## rhombohedral SbSc2Se (R-3m), on the lattice of Sc2SbTe
DFT-HSE06 results
DOS near EF (about ±0.2 eV): 0.439 states/eV per atom
average Fermi velocity: 5.583 10⁵ m/s

## triclinic C4H12P10S8 (P-1)
rVV10 results
hole effective mass (harmonic mean over directions): 0.607 m₀
arithmetic mean of the Voigt and Reuss shear moduli: 10.36 GPa
VRH-averaged elastic modulus E: 25.66 GPa
VRH Poisson's ratio: 0.239

## Pb2CdSn2S5 (R-3m), -0.5% biaxial strain in the (0001) plane
DFT-HSE06 results
strain perpendicular to the (0001) plane: 0.508 %

## Ga2Al2PSb3 (C2)
DFT-r2SCAN results
electron band mass: 0.18 m₀

## monoclinic CuGeP3Si (Cc)
DFT-r2SCAN results
energy per atom referenced to the Cm-ordered phase with 71% unlike pairs: -4.741 meV per atom

## rhombohedral ordered In0.75Ga0.25Te0.5Se0.5 (R3m)
HSE06+D3 results
a: 4.112 Å
lattice parameter c: 52.41 Å
theoretical density: 5.369 g cm⁻³
average nearest-neighbor distance: 2.698 Å
shortest bond length from Ga to its first coordination sphere: 2.577 Å
d_max from Ga to its first coordination shell: 2.635 Å

## monoclinic tantalum niobium carbide (Ta2Nb2C5) (Cm), -1.2% biaxial strain in the (001) plane
DFT-PBEsol results
DOS near EF (about ±0.2 eV): 0.402 states/eV per atom
energy difference ΔE with respect to the unstrained lattice: 6.823 meV per atom
average in-plane stress (σxx + σyy)/2 (tensile > 0): -7.201 GPa

## tetragonal vanadium manganese copper silicide (V10MnCuSi4) (I-42m), at 10 GPa
DFT-PBEsol results
DOS near EF (about ±0.4 eV): 0.719 states/eV per atom

## zirconium(IV) oxide, two-dimensional structure
DFT (LDA) results
ionization potential: 8.2 eV

## monoclinic tantalum telluride (Ta6Te) (C2/c)
DFT-PBEsol results
volume: 19 Å³ per atom

## monoclinic Ba4O7SW2 (C2/m)
r2SCAN+rVV10 results
E_form: -2.5 eV per atom

## trigonal Pt4SSe9Ta (P3m1)
DFT-HSE06 results
calculated VBM–CBM gap: 0.0 eV

## CoNb2O6 (P42/mnm)
GW (G₀W₀@r2SCAN) results
calculated VBM–CBM gap: 2.0 eV

## Ag (Fm-3m), -0.75% biaxial strain in the (110) plane
SCC-DFTB (tight binding) results
volume: 19 Å³ per atom
expt.: unstrained Ag (Fm-3m): volume 17.06 Å³/atom (diffraction)

## tetragonal CaNPb2Sb (P4/mmm)
PET-OMat-S (machine-learned potential) results
arithmetic mean of the Voigt and Reuss shear moduli: 22.60 GPa
VRH-averaged elastic modulus E: 59.62 GPa
C11: 79.87 GPa
C12: 39.37 GPa
C13: 37.81 GPa
C33: 107.8 GPa

## cubic magnesium fluorotitanate (Fm-3m)
DFT-PBEsol results
remark: doubtful
electron band mass: 5.68 m₀